DFT results

At the LDA level, hexagonal ScRbS2 in P63/mmc shows a calculated smallest direct gap of 2.350 eV.
According to rev-vdW-DF2+U, orthorhombic CuSiO3 in Pmma (uniaxial strain ∥ [010]: +1.5%) (remark: not the ground state) has a net magnetization of 0.20 μ_B/atom.
According to PBEsol, triclinic Pd2RbCs3Te3Se in P1 has a directionally averaged hole effective mass (harmonic mean) of 0.770 m_e, a highest Γ-point phonon frequency of the simulation cell of 209.4 cm^-1 and an E_mix (ref. Cs3RbPd2Te4 and Cs3RbPd2Se4, both C2) of 7.666 meV per atom.
According to HSE06, tetragonal AgSc2Cd in P4/mmm has a bulk modulus of 77 GPa.
According to r2SCAN, cubic BaKSb in F-43m has a V/N of 46.8 Å3/atom.
At the DD-r²SCANH level, hexagonal SrSiTeO6 in P-6c2 (in the BaSiTeO6 lattice) shows a calculated VBM–CBM gap of 6.91 eV.
According to PBEsol, trigonal Ag3CoC6As6 in P-31m (remark: doubtful: the cell is unstable against strain in DFT) has a C13 of 22.42 GPa, a C33 of 60.56 GPa and a C44 of -42.40 GPa.
According to MACE-MPA-0 (machine-learned potential), orthorhombic Al2In3P3Sb2 in Imm2 has a V/N of 27.1 Å3/atom.
At the r²SCAN+D3(BJ)-ATM level, orthorhombic Ga3Pt2PdZr3Li3 in Imm2 shows a V/N of 15.5 Å3/atom.
According to PBEsol+D3(BJ), monoclinic InHg2AgSe3S in Cm (remark: doubtful: it includes the strain energy of another functional's geometry) has an E_f of -0.20 eV atom⁻¹.
At the HSE06 level, monoclinic MgNaRbO2 in C2/c (-1.5% isotropic strain within the (001) plane) shows a V/N of 15.7 Å3/atom.
At the N12 level, tetragonal Mg2Na2AsSb in P4mm shows a V/N of 24.1 Å3/atom.
According to r2SCAN, HfAuIn in F-43m has a V/N of 22.1 Å3/atom.
At the r2SCAN level, orthorhombic VHf2Si2Ge in Cmmm (in the Ti2VSi2Ge lattice) shows a mean nearest-neighbour (NN) spacing of 2.531 Å and a Hf-site bond length averaged over the 12 nearest neighbours of 2.795 Å.
At the r²SCAN-L level, rhombohedral Sc2SbAsO6 in R3m (-1.6% isotropic strain within the (10-10) plane) shows an E_strained − E_unstrained of 3.887 meV per atom and an average in-plane stress (tensile positive) of -2.145 GPa.
According to HSE06, trigonal Mo3VZr2N6 in P312 has a calculated VBM–CBM gap of 0.00 eV.
According to HSE06, cubic Cu4AuHf in F-43m has a calculated VBM–CBM gap of 0.00 eV.
According to r²SCAN+D3(BJ), rhombohedral In4Se3S in R3m (+1% isotropic strain within the (0001) plane) has an E_strained − E_unstrained of 1.564 meV per atom and an average in-plane stress (tensile positive) of 0.856 GPa.
At the r2SCAN level, orthorhombic TaBa2RbO5 in Immm shows a cell parameter a of 4.060 Å, a b of 6.530 Å, a cell parameter along the c axis of 12.08 Å, a theoretical density of 6.442 g/cm3, a mean nearest-neighbour (NN) spacing of 2.276 Å and a shortest bond length from Ba to its first coordination sphere of 2.648 Å.
At the PBEsol level, tetragonal PbHgS2 in P-4m2 (under an applied pressure of 2 GPa) shows a V/N of 28.6 Å3/atom.
According to LDA, tetragonal LaNa2Ba in P4/mmm has a D(E) averaged from about 0.2 eV below to about 0.2 eV above E_F of 1.307 states/eV per atom.
At the HSE06+D3(BJ) level, rhombohedral Ti3S3Se2Te in R3 (uniaxial strain ∥ [0001]: +3.6%) shows a V/N of 20.5 Å3/atom.
According to TM, C16 CuAl2 has a V/N of 14.2 Å3/atom. When CuAl2 (I4/mcm) is measured, the volume is 14.96 Å³/atom (diffraction).
According to PET-OMAD-S (machine-learned potential), monoclinic Rb5Cs3Te4 in Pm (remark: without LO-TO splitting) has a highest optical phonon frequency at Γ of 97 cm^-1.
At the PBEsol level, hexagonal AgPdCa2P2 in P-6m2 (in the Ca2PdCuP2 lattice) shows an out-of-plane (c-axis) ρλ product of 10020 10⁻¹⁶ Ω m².
According to MACE-MPA-0 (machine-learned potential), NbMoN in P4/nmm (+2% biaxial strain in the (001) plane, other dimensions held) has a min. optical phonon freq. at Γ (imag. as negative) of 84.40 cm^-1.
According to LDA, tetragonal In2Ir in I4/mcm has a D(E) averaged from about 0.2 eV below to about 0.2 eV above E_F of 0.489 states/eV per atom.
At the SCAN level, hexagonal In2AlP3 in P6322 (remark: doubtful: it includes the strain energy of another functional's geometry) shows an E_f of -0.07 eV atom⁻¹.
At the PBEsol level, tetragonal ZnAu6Mo in P4/mmm shows an E_f of 0.17 eV atom⁻¹.
At the HSE06 level, Ca2HgP2 in I4/mmm shows a theoretical density of 4.137 g/cm3, a mean nearest-neighbour (NN) spacing of 2.581 Å, a cell parameter a of 4.168 Å, a cell parameter along the c axis of 15.84 Å and a Ca-site bond length averaged over the 5 nearest neighbours of 2.943 Å.
At the HSE06 level, LaNbGe in P4/nmm shows a D(E) averaged from about 0.2 eV below to about 0.2 eV above E_F of 0.617 states/eV per atom.
At the MACE-MPA-0 (machine-learned potential) level, orthorhombic Al2ZnNiIr2Nb3 in Amm2 shows a min. optical phonon freq. at Γ (imag. as negative) of 69.14 cm^-1.